hybrid DFT (HSE06) run on Ta4IrCu3 in Pmmm, no. 47 finished: cell volume per atom = 15 Å³ per atom
PET-OMAD-S (machine-learned potential) run on pre-perovskite PTO, P = 10 GPa finished: cell volume per atom = 13 Å³ per atom [observed: PbTiO3 (I4/m) at ambient pressure: volume 14.65 Å³/atom (293 K, diffraction)]